Simulation summary

r2SCAN predicts that Zr incorporated on the Ga sublattice (ZrGa) in Cr2GaC MAX phase (Zr doping level: 25%) has a lattice constant a of 2.866 Å, a lattice constant c of 12.75 Å, a mean distance from the doped site to its 12 nearest neighbours of 2.918 Å and a change in volume per atom of 4.181 %.

r2SCAN predicts that a neutral missing Ga atom (VGa) in Na2Ga2GeS6 [Fdd2] (44-atom cell, chemical potentials of the pure elements) has a defect formation energy of 4.29 eV.

r2SCAN predicts that Ir incorporated on the Pt sublattice (IrPt) (11-fold site) in Pt2Si [P31m] (substituted fraction x = 1/18) has a substitution energy of 0.61 eV.

EV93 predicts that the (010) surface of AuGaS2 [Cc] (4.2 Å film) has an ionization energy of 5.18 eV.

HSE06 predicts that Pb3SSe2 [C2/m] has a lattice constant a of 7.476 Å, a lattice constant b of 12.95 Å, a lattice constant c of 4.311 Å, a density of 7.903 g/cm³, a mean distance to the nearest neighbour of 3.025 Å and a mean distance from Se to its 6 nearest neighbours of 3.071 Å.

HSE06 gives Li incorporated on the Pb sublattice (LiPb) (site 2 of 3) in Pb3TiO5 [P2_1] (substituted fraction x = 1/12) a calculated widest gap near the Fermi level of 2.549 eV, a calculated gap between filled and empty levels of 1.108 eV and a net spin moment of the cell of 1 μB.

HSE06 predicts that IrPtNi2Al4 [C2/m] has a volume of 13.0 Å³/atom.

PBEsol gives Ba2CaAlGaP4 [Cm] an energy of formation of -0.95 eV/atom.

r2SCAN gives TaRu6Al5 [C2/m] a lattice constant a of 4.268 Å, a lattice constant b of 12.75 Å and a lattice constant c of 6.039 Å.

r2SCAN gives Ir3RhSn2 [Pmn21] an energy of formation of -0.06 eV/atom.

PBEsol predicts that the (110) surface of Sn4GeTe5 [I4] (13.9 Å slab) has an electron affinity of 3.72 eV.

HSEsol predicts that Na3LuCl6 [R-3] has a calculated band gap of 6.71 eV.

PBEsol predicts that the (010) surface of CdZn4S3Te2 [Imm2] (8.1 Å slab) has a surface energy of 0.35 J/m2.

PET-MAD-S 1.6 (machine-learned potential) gives Hf2ZnC [P6_3/mmc] an energy of formation of -0.68 eV/atom.

MACE-MPA-0 (machine-learned potential) predicts that the (110) surface of Y5AuCu4 [P4/mmm] (9.8 Å film) has a surface energy of 0.92 J/m2.

LDA+SOC gives Cu10Hg4AlGa [Cmmm] a density of states within about 0.4 eV of the Fermi level of 0.237 states/eV per atom.

LDA gives neutral H at an interstitial site (H_i) in Au3Cu5Sn8 [P-3m1] (periodic cell with 48 atoms) a density of states within about 0.4 eV of the Fermi level of 0.341 states/eV per atom.

HSE12 predicts that the (10-10) surface of Sc6IrSb2 [P-62m] (19.8 Å slab) has a calculated band gap of 0.00 eV.

PBEsol gives the (010) surface of Zn2SeTe [Cm] (6.2 Å slab) an electron affinity of 3.77 eV.

TM predicts that the (110) surface of Cd2OTe [I-42d] (6.1 Å film) has an electron affinity of 4.28 eV.

HSE06 predicts that a neutral missing P atom (VP) in Zr2CuP [Amm2] (28-atom cell, chemical potentials of the pure elements) (remark: doubtful: it includes the strain energy of another functional's geometry) has a defect formation energy of 5.07 eV.

LDA gives Fe6CoPt [P4/mmm] a net moment of 2.28 μB/atom.

mBEEF predicts that the (100) surface of Rb2MgCl2I2 [I4/mmm] (5.1 Å slab) (remark: doubtful: it includes the strain energy of another functional's geometry) has a surface energy of 0.18 J/m2.

r2SCAN gives MgCdZn2Te4 [R3m] a lattice constant a of 4.454 Å and a lattice constant c of 43.99 Å.

r²SCAN50 predicts that a neutral missing Mn atom (VMn) (site 1 of 2) in alpha-Mn2O3 [Ia-3] (periodic cell with 40 atoms) has a calculated widest gap near the Fermi level of 5.138 eV, a calculated gap between filled and empty levels of 5.138 eV, a net spin moment of the cell of 57 μB and a largest spin moment on one atom of 3.614 μB. Experiment gives Mn2O3 (Ia-3) a band gap of 1.4 eV (film, optical absorptance).

PBEsol predicts that the (10-10) surface of Fe2Co3Ga [P-3m1] (6.9 Å film) has a net moment of 1.57 μB/atom.

HISS predicts that the (010) surface of Cs4RuO4 [C2/m] (13.2 Å slab) has an ionization energy of 4.45 eV.

r2SCAN predicts that W incorporated on the Al sublattice (WAl) in chalcopyrite AgAlS2 (substituted fraction x = 1/10) has a calculated widest gap near the Fermi level of 1.394 eV and a calculated gap between filled and empty levels of 0.573 eV. In the lab, undoped AgAlS2 (I-42d) shows a band gap of 3.13 eV (single crystal, room-temperature gap).

r²SCAN+SOC gives Zn incorporated on the Si sublattice (ZnSi) (next to 3 Co, 5 Sc and 1 Si) in Sc3Co2Si3 [Cmcm] (substituted fraction x = 1/18) (remark: doubtful: it includes the strain energy of another functional's geometry) a substitution energy of 1.50 eV.

HLE16 predicts that neutral Li on the Ta site (LiTa) in LiBa4Ta3O12 [Im-3m] (periodic cell with 40 atoms) (remark: doubtful) has a calculated widest gap near the Fermi level of 2.642 eV.

HSE06 gives Ba incorporated on the Sr sublattice (BaSr) in CrB-type SrGe (substituted fraction x = 1/16) a density of states within about 0.4 eV of the Fermi level of 0.280 states/eV per atom.

r²SCAN+rVV10 gives Ag incorporated on the Mg sublattice (AgMg) (site 1 of 2) in Mg2CoWO6 [R3] (substituted fraction x = 1/8) (remark: doubtful: the run may have ended in a false, metastable or unconverged electronic or spin state) a largest spin moment on one atom of 2.793 μB.